According to r²SCAN+rVV10, GeSb₂Se₇ in #2 has a density of 4.96 g/cm^3, a formation energy with respect to competing phases of 85 meV/atom and an energy of cohesion of 3.01 eV atom⁻¹.
According to r²SCAN+rVV10, Th₅CdSe₄ in #166 has a formation energy from the elements of -1.35 eV atom⁻¹.
At the r²SCAN+rVV10 level, ordered As₂TeS₂ in #141 shows a magnetization M of 0.00 μ_B/atom.
According to r²SCAN+U, NiYBaO₄ in #123 has a calculated bandgap of 1.63 eV.
According to r2SCAN, Al₁₆CoFe₃Nb₃Sc in #99 has a volume of 14.8 Å3/atom.
According to r²SCAN+rVV10, CrZr2AsSe4 in C2/m has a formation energy from the elements of -1.11 eV atom⁻¹.
According to r2SCAN, Al₃FeSi₂ in #60 has a density of 3.76 g/cm^3, a formation energy with respect to competing phases of 16 meV/atom, an energy of cohesion of 4.28 eV atom⁻¹ and a DOS at the Fermi level of 0.29 per eV per atom.
At the r²SCAN+rVV10 level, In2SiSe5 in P-1 shows a formation energy from the elements of -0.54 eV atom⁻¹.
At the r²SCAN+U level, NiY₂SiO₆ in #14 (remark: the magnetic order is undecided) shows a largest atomic magnetic moment of 1.70 Bohr magnetons, a magnetization of 0.00 T and an E(lowest non-FM order) − E(FM) of 0.0 meV per magnetic atom.
According to r2SCAN, Be₁₉Rh₄₀Si₂₁ in #87 has a magnetization M of 0.00 μ_B/atom.
At the r2SCAN level, TiCr2In in Pmma shows a density of 6.80 g/cm^3, a formation energy with respect to competing phases of 93 meV/atom, an energy of cohesion of 3.55 eV atom⁻¹ and a DOS at the Fermi level of 0.34 per eV per atom.
According to r2SCAN, Mn₆VNb₂ in #1 has a magnetization M of 0.00 μ_B/atom.
At the r²SCAN+DMFT at 600 K with a fixed double counting, paramagnetic level, Ga₃Mn₄Mo₃Sc₂C₆ in #189 (double counting: fixed, bands: r2scan, kelvin: 600) shows an energy gap from paramagnetic DMFT of 0.0 eV and a largest unscreened (instantaneous) local moment along one axis within DMFT of 2.43 Bohr magnetons.
According to r2SCAN, Ga₂CdSb₂Te in #44 has a density of 5.59 g/cm^3 and a formation energy with respect to competing phases of 44 meV/atom.
At the r2SCAN level, c-Na₃PSe₄ shows a density of 3.56 g/cm^3, a formation energy with respect to competing phases of -20 meV/atom and an energy of cohesion of 3.01 eV atom⁻¹.
According to AMSET (on r²SCAN's bands), MgPbO₃ in #161 (light: lamp, lifetime: 1, gap: HSE06, bands: semilocal) has an electron mobility in the cell of 187.9 cm2/V·s and a hole mobility in the cell of 8.4 cm2/V·s.
At the r²SCAN+U+rVV10 level, NiBiLa₂O₆ in #2 shows a largest atomic magnetic moment of 1.67 Bohr magnetons, a magnetization of 0.00 T and an E(lowest non-FM order) − E(FM) of -4.1 meV per magnetic atom.
At the r2SCAN level, the (30-2) surface of Fe7Co3Al10 in P2/m shows a surface formation energy of 2.15 J/m^2.
At the r2SCAN level, tetragonal perovskite TaNaO₃ shows a volume of 11.9 Å3/atom. When TaNaO3 (Pnma) is measured, the volume is 11.74 Å³/atom (diffraction).
According to r2SCAN, Nb₂TiO₃ in #123 has a density of 6.47 g/cm^3, a formation energy with respect to competing phases of 20 meV/atom, an energy of cohesion of 6.75 eV atom⁻¹ and a DOS at the Fermi level of 0.20 per eV per atom.
According to r2SCAN, Hf₂Cu₂O₅ in #1 has a density of 8.30 g/cm^3, a formation energy with respect to competing phases of 125 meV/atom and an energy of cohesion of 6.44 eV atom⁻¹.
According to r2SCAN, Sn₃IrFe₄Ta₂Ti in #119 has a formation energy from the elements of -0.15 eV atom⁻¹.
At the r2SCAN level, CuVSi in #189 shows a density of 6.11 g/cm^3, a formation energy with respect to competing phases of 66 meV/atom, an energy of cohesion of 4.73 eV atom⁻¹ and a DOS at the Fermi level of 0.37 per eV per atom.
At the r2SCAN level, K3OsNb2O6(BO3)2 in Pmm2 shows a formation energy from the elements of -2.40 eV atom⁻¹.
At the r2SCAN level, Sr5P2O2 in Pmn21 shows a magnetization M of 0.00 μ_B/atom.
At the r2SCAN level, Cu₂RuCa₃ in #63 shows a density of 4.14 g/cm^3, a formation energy with respect to competing phases of 100 meV/atom, an energy of cohesion of 3.37 eV atom⁻¹ and a DOS at the Fermi level of 0.44 per eV per atom.
According to r2SCAN, a (110) slab of Ti₂ZrCu₄O₈ in #10 has a surface formation energy of 0.81 J/m^2.
At the r2SCAN level, a (022̄1) slab of ReNbBiO₆ in #146 shows a surface formation energy of 0.77 J/m^2.
At the r2SCAN level, Zr₇C₂ in #160 shows a density of 6.25 g/cm^3, a formation energy with respect to competing phases of 20 meV/atom, an energy of cohesion of 6.59 eV atom⁻¹ and a DOS at the Fermi level of 0.47 per eV per atom.
At the r²SCAN+rVV10 level, ordered Hg₀.₂₅Zn₀.₇₅Se₀.₇₅S₀.₂₅ in #8 shows a formation energy from the elements of -0.69 eV atom⁻¹.
At the r2SCAN level, the (111) surface of CaCl2 in Pbcn shows a surface formation energy of 0.31 J/m^2.
At the r2SCAN level, Mn₂Mg₃N₄ in #15 shows a volume of 10.6 Å3/atom.